DFT results

Task: estimate the revPBE+D3(BJ) result for SrHgPBr in Pmm2 (-1% uniaxial strain along [010]).
Answer: calculated E_g^dir 1.094 eV

Task: estimate the HSE06@PBE result for MoSSe in P-3m1.
Answer: calculated E_g^dir 2.109 eV

Task: estimate the HSE06@PBE result for AlBN2 in P-62m (at 1 GPa).
Answer: calculated E_g^dir 3.844 eV

Q: What does DFT-PBEsol give for TiSi2O6 in C2 (+1.6% uniaxial strain along [010])?
A: The calculated E_g^dir is 4.322 eV.

Q: What does DFT-PBEsol give for GaInO3 in R-3?
A: The calculated E_g^dir is 1.852 eV.
Experiment gives GaInO3 (β-Ga2O3 type, C2/m) a band gap of 3.3 eV (approximate).

Task: estimate the PBE+U result for delafossite AlCuO2 in R-3m.
Answer: calculated E_g^dir 3.296 eV

Task: estimate the HSE06@PBE result for a sheet of SnBi2Te4.
Answer: calculated E_g^dir 1.102 eV

Q: What does PBE+D2 give for Sn3SiO8 in C2/m?
A: The calculated E_g^dir is 1.435 eV.

Q: What does DFT-PBEsol give for SnSi5Ge5C in Cm (remark: doubtful: the gap is so narrow that the bands may be crossed or inverted)?
A: The calculated E_g^dir is 0.139 eV.

Q: What does DFT (LDA) give for anti-CdCl2-type Cs2O in R-3m?
A: The calculated E_g^dir is 1.683 eV.
Experiment gives it a smallest direct gap of 2.2 eV (powder, 4.2 K, optical absorption).

Task: estimate the DFT-HSE06 result for InGaS2 in P-3m1.
Answer: calculated E_g^dir 1.935 eV

Q: What does DFT-PBEsol give for ScGaCaN2 in R3m?
A: The calculated E_g^dir is 1.732 eV.

Q: What does DFT-r2SCAN give for skutterudite IrSb3 (-2.4% uniaxial strain along [111], other dimensions held)?
A: The calculated E_g^dir is 0.422 eV.

Q: What does r²SCAN+rVV10 give for a sheet of In5GaS6 (on the lattice of In5GaSe6)?
A: The calculated E_g^dir is 1.694 eV.

Task: estimate the PBE0 result for ZnLi2OSe in P4/mmm (+2.4% uniaxial strain along [100], other dimensions held) (remark: doubtful: the step to a band edge, which was taken from another method's bands, may not hold here).
Answer: calculated E_g^dir 2.017 eV

Q: What does GLLB-SC give for HgF2 in Fm-3m (at 5 GPa)?
A: The calculated E_g^dir is 3.051 eV.